Calculated properties

* yavapaiite (KFeS2O8): r²SCAN magnetic moment per atom 0.00 μ_B/atom
* ordered Sr0.5Ca0.5O [R-3m]: GGA-PBE compression modulus 93 GPa
* Na3Ag2 [P4/mmm], P = 4 GPa: CHGNet 0.3.0 (machine-learned potential) atomic volume 21.5 Å³/atom
* gamma-gallium selenide, -1% (0001) biaxial strain: PBE+D3(BJ) (remark: doubtful) average ε∞ 7.947, zero-frequency electronic refractive index (directional average) 2.819; vs observed: unstrained GaSe (phase not stated): electronic permittivity = 7.443 (high frequency), refractive index = 2.6 (mid-infrared)
* Mn3AgN [P-4m2]: GGA-PBE computed E_gap 0.00 eV
* Ge2SbScO5 [P3m1]: DFT-LDA density of states within about 0.2 eV of the Fermi energy 0.239 states/eV per atom
* TaCo6Ge6 [P6/mmm]: MACE-MPA-0 (machine-learned potential) compression modulus 196 GPa
* zinc-blende InP [F-43m], +1% biaxial strain in the (001) plane: CHGNet 0.3.0 (machine-learned potential) atomic volume 26.5 Å³/atom; vs observed: unstrained InP (F-43m): volume = 25.41 Å³/atom (diffraction)
* ordered In0.5Al0.5N [P3m1], uniaxial [0001] strain of -0.75%: GW (G0W0 from PBE) computed minimum direct band gap 1.793 eV; vs observed: In0.5Al0.5N (alloy, wurtzite, P63mc): optical gap = 2.56 eV (film, sputtered on sapphire, degenerate n-type 10^20-10^21 cm-3, Burstein-Moss shifted)
* AsI3, sheet: DFT-LDA conduction-band effective mass 0.30 mₑ
* K2LiVS4 [Fddd], -2% (001) biaxial strain: DFT-LDA reciprocal of the direction-averaged inverse hole effective mass 1.418 mₑ, E_strain 2.912 meV atom⁻¹, direction-averaged in-plane stress σip (positive for tension) -1.063 GPa
* MnOTe [Imm2], +2% (001) biaxial strain: MACE-MPA-0 (machine-learned potential) (remark: doubtful) E_strain 0.431 meV atom⁻¹, direction-averaged in-plane stress σip (positive for tension) 0.290 GPa
* ordered AlP0.5As0.5 [R3m], +1.2% (0001) biaxial strain: GGA-PBEsol minimum optical phonon frequency ω_min at the Γ point (imaginary modes negative) 86.30 cm-1, average ε∞ 8.974
* Hf2NbN3 [P-3m1], uniaxial [0001] strain of +4.5%: GGA-PBEsol a-axis length 3.111 Å, lattice parameter c 8.037 Å, density 12.12 g cm⁻³, average nearest-neighbor distance 2.228 Å, d_min(Nb–first shell) 2.249 Å, longest Nb–neighbour distance in the first coordination sphere 2.249 Å
* GeScSbSe2Te2 [I-4m2], uniaxial [001] strain of +2.4%: GGA-PBEsol (remark: doubtful) density of states within about 0.2 eV of the Fermi energy 0.180 states/eV per atom
* Zn2V2Nb2O9 [P-3c1]: PBE+U magnetic moment per atom 0.00 μ_B/atom
* silica (SiO2) [P6_422], uniaxial [11-20] strain of +0.5%: GGA-PBEsol computed E_gap 5.52 eV; vs observed: unstrained SiO2 (phase not stated): band gap = 8.8 eV
* NbOBrI, 2D sheet, +3% equibiaxial in-plane strain: rVV10 E_strain 14.81 meV atom⁻¹, mean in-plane stress (σxx + σyy)/2 (negative in compression) 2.096 N/m
* InSc3O6 [R-3]: MACE-MPA-0 (machine-learned potential) minimum optical phonon frequency ω_min at the Γ point (imaginary modes negative) 117.3 cm-1
* Hf3Bi2S3 [P-62m]: GGA-PBEsol density 9.357 g cm⁻³, average nearest-neighbor distance 2.614 Å, a-axis length 7.252 Å, lattice parameter c 4.090 Å, mean bond length between the Bi site and its 6 nearest neighbours 3.040 Å
* VTaCSi [R3m], +2% uniaxial strain along [0001], other dimensions held: LAK computed E_gap 0.00 eV
* InBP2 [P-4m2]: DFT-LDA minimum optical phonon frequency ω_min at the Γ point (imaginary modes negative) 42.01 cm-1
* Mn2AsCl [P-6m2]: DFT-LDA magnetic moment per atom 0.00 μ_B/atom
* SnCdS2 [P4/mmm], ε = +3% along [100], all other strain components zero: r²SCAN (remark: without LO-TO splitting) ω_max(Γ) 188 cm-1